Computed values

Formula; Symmetry; System; Method; Remark; Mean atomic volume [Å3/atom]; experiment
CuNa2ClBr2; P3m1; -; DFT (LDA); -; 20.7; -
Ga2Sc3YN6; Pmm2; -; DFT-PBE; -; 11.6; -
Ni3ZrSi8; C222; -; DFT-PBEsol; -; 13.4; -
CsAsTe2; P4/mbm; -; DFT-PBEsol; -; 36.7; -
2H-AgInO2; P63/mmc; -; PET-OMAD-S+D3(BJ) (machine-learned potential); -; 14.4; AgInO2 (R-3m): volume = 14.63 Å³/atom (diffraction)
Ga4Se3S; P3m1; -; PET-OMAD-S+D3(BJ) (machine-learned potential); -; 22.1; -
Na2PdC2; P-3m1; at 10 GPa; SevenNet-0 (machine-learned potential); -; 15.1; -
Sn2PbBaO6; P4/mmm; +1% uniaxial strain along [001]; DFT (r2SCAN); -; 13.9; -
C11b PdZr2; -; -; optB88-vdW; -; 20.3; volume = 19.87 Å³/atom (diffraction)
Bi2TiFeO6; Amm2; -3% biaxial strain in the (001) plane; MACE-MPA-0 (machine-learned potential); -; 15.5; -
AuCoGe2; Pmn2_1; -1.5% uniaxial strain along [100]; DFT-PBE; -; 16.0; -
B33 NiZr; -; at 10 GPa; EAM (force field); doubtful: it relaxed to a cell whose proportions differ from the given one's by over 8%; 14.8; NiZr (Cmcm) at ambient pressure: volume = 16.65 Å³/atom (diffraction)